Computed values

Within MACE-MPA-0 (machine-learned potential), SbTaN2O [Fmmm] is found to have a cell volume per atom of 13 Å³ per atom.
Within CHGNet 0.3.0 (machine-learned potential), cubic lanthanum cobalt tin oxide La2CoSnO6 [No. 225] (remark: without LO-TO splitting) is found to have a highest phonon wavenumber at q = 0 (without LO–TO splitting) of 842 cm^-1.
Within DFT (PBEsol), hexagonal Hf-Ta-Ni compound HfTaNi6 [No. 187] (-1% (11-20) biaxial strain) is found to have a density of states within about 0.2 eV of the Fermi energy of 0.465 states/eV per atom, an elastic strain energy of 3.242 meV per atom and a mean in-plane stress (negative in compression) of -4.144 GPa.
monoclinic ordered Mg0.25Cd0.75Te [No. 6] was studied in HSE06 hybrid DFT, where its computed band gap equals 1.9 eV.
CuInAsCl [R3m] was studied in MACE-MPA-0 (machine-learned potential), where its lowest optical phonon frequency at Γ (imaginary shown as negative) equals -78.57 cm^-1.
Within DFT (PBE), rhombohedral Pb-Sn-Bi compound PbSnBi2 [No. 160] (at p = 6 GPa) (remark: doubtful) is found to have an average Fermi velocity of 9.837 10⁵ m/s.
MgZnO2 [C2/m] was studied in rigid-ion Morse (force field), where its cell volume per atom equals 9 Å³ per atom.
rhombohedral yttrium scandium indium nitride Y2Sc4InN7 [No. 160] was studied in PET-MAD-S 1.6 (machine-learned potential), where its cell volume per atom equals 12 Å³ per atom.
Within DFT (PBE), monoclinic indium aluminum arsenide In5AlAs6 [No. 8] (+3% uniaxial strain parallel to [100]) is found to have a cell volume per atom of 29 Å³ per atom.
Within rev-vdW-DF2, an ultrathin sheet of GeSb2Se4 (uniaxially strained in-plane by +1%, normal to a shortest lattice vector) (remark: doubtful) is found to have an E_vac − E_VBM of 5.1 eV.
monoclinic zirconium titanium niobium nitride ZrTiNb4N6 [No. 5] (at p = 3 GPa) was studied in r2SCAN meta-GGA, where its cell volume per atom equals 11 Å³ per atom.
orthorhombic Co2Ti2GeSi [No. 31] was studied in SevenNet-0 (machine-learned potential), where its lowest optical phonon frequency at Γ (imaginary shown as negative) equals 90.40 cm^-1.
Sr2MoVO6 [Fmm2] was studied in PBE+U, where its computed Eg sampled on the k-grid (possibly larger than the full-zone gap, set to 0 when less than 0.1 eV) equals 0.62 eV.
TaFe3 [Fm-3m] was studied in DFT (PBE), where its total magnetic moment per atom equals 1.3 Bohr magnetons per atom.
Within DFT (PBEsol), InGaN2 [Pna21] is found to have a computed minimum direct band gap of 0.642 eV. Measurements on In0.5Ga0.5N (alloy, wurtzite, P63mc) find a band gap of 1.75 eV (film, 295 K, optical absorption).
tetragonal ZrHfGe2O8 [No. 89] was studied in PET-OMAD-S (machine-learned potential), where its cell volume per atom equals 10 Å³ per atom.